Calculated properties

Task: estimate the r²SCAN result for RuS2 (Pnnm).
Answer: V/N 15 Å³/atom
In experiments on RuS2 (Pa-3), the volume is 14.72 Å³/atom (diffraction).

Q: What does GFN1-xTB (tight binding) give for B₈N₄As₃P (R3m)?
A: The V/N is 10 Å³/atom.

Q: What does PET-OMAD-S (machine-learned potential) give for NaC (I4₁/acd)?
A: The V/N is 18 Å³/atom.
Experiment gives NaC (I41/acd) a volume of 17.13 Å³/atom (diffraction).

Q: What does GGA-PBE give for GaAlO₃ (R3c)?
A: The V/N is 9 Å³/atom.

Task: estimate the PET-MAD-S 1.6 (machine-learned potential) result for Se (C2).
Answer: V/N 31 Å³/atom
Experiment gives Se (P21/c) a volume of 29.25 Å³/atom (150 K, diffraction).

Q: What does SevenNet-l3i5 (machine-learned potential) give for PdSe₂ (Pa-3)?
A: The V/N is 21 Å³/atom.
As measured, PdSe2 (Pbca) has a volume of 21.20 Å³/atom (diffraction).

Q: What does r²SCAN give for ScTaO₄ (I4₁/a)?
A: The V/N is 11 Å³/atom.

Q: What does MACE-MPA-0 (machine-learned potential) give for Ni2In3 (P-3m1)?
A: The V/N is 18 Å³/atom.
Experimentally, it has a volume of 17.65 Å³/atom (diffraction).

Task: estimate the GGA-PBE result for CdCu₂ (I4/mmm).
Answer: V/N 15 Å³/atom

Task: estimate the PET-MAD-S 1.6 (machine-learned potential) result for Pt₂GeSi (Pmn2₁).
Answer: V/N 16 Å³/atom

Q: What does PET-OMAD-S (machine-learned potential) give for Na₂Cd₃Se₃S (R3m)?
A: The V/N is 27 Å³/atom.

Q: What does GGA-PBE give for Sn₄SiGe₃O₁₆ (Pmm2)?
A: The V/N is 11 Å³/atom.